Simulation summary

HSE06+D3(BJ) predicts that β-GaTe (+5.4% [11-20]/[1-100] shear strain) has a calculated VBM–CBM gap of 0.38 eV. When GaTe (P63/mmc) is measured, the smallest direct gap is 1.45 eV (film, optical transmission).
optB88-vdW predicts that NiInGe (F-43m) has an average DOS within approximately ±0.2 eV of the Fermi level of 0.385 states/eV per atom, a mean Fermi velocity ⟨vF⟩ of 8.431 10⁵ m/s, a Hill-averaged shear modulus GH of 27.13 GPa, a Hill Young's modulus EH of 73.78 GPa, a C11 of 137.2 GPa and a C12 of 62.88 GPa.
r2SCAN predicts that Mg2HfO4 (C2/m) (-0.75% biaxial strain in the (100) plane) has a V/N of 12.6 A^3/atom.
r2SCAN gives rhombohedral BiFeO3 (R3c) (+2% biaxial strain in the (10-10) plane, other dimensions held) a min. optical phonon freq. at Γ (imag. as negative) of 67.15 cm⁻¹.
MACE-MPA-0 (machine-learned potential) gives Ti2VSi2 (P4/mbm) (+0.5% uniaxial strain along [110]) a V/N of 14.7 A^3/atom.
PBEsol predicts that LaPtAs (P63/mmc) has an out-of-plane (c-axis) ρλ product of 110.6 10⁻¹⁶ Ω m², a Voigt-Reuss-Hill Poisson ratio ν_VRH of 0.329, a polycrystalline P-wave velocity of 4.064 km/s, a transverse wave speed cT in a polycrystalline solid of 2.054 km/s and a Debye temperature from elastic wave velocities of 245.2 K.
HSE06 predicts that B19 TiPt (Pmma) (+2% biaxial strain in the (001) plane, other dimensions held) has an average DOS within approximately ±0.2 eV of the Fermi level of 0.694 states/eV per atom, a mean Fermi velocity ⟨vF⟩ of 4.094 10⁵ m/s, an elastic strain energy of 18.81 meV atom⁻¹ and a half-trace of the in-plane stress tensor (compression negative) of 9.249 GPa.
r2SCAN gives RhV (Cmmm) (+0.8% uniaxial strain parallel to [001]) a V/N of 13.4 A^3/atom. Measurements on unstrained RhV (P4/mmm) find a volume of 13.58 Å³/atom (diffraction).